Measurements on Tb (P63/mmc) find a saturation moment per atom of 9.34 μB (low-temperature saturation magnetization). With LAK, we obtain for hcp Tb (remark: 4f moments left out) a net magnetic moment μ of 0.69 Bohr magnetons per atom.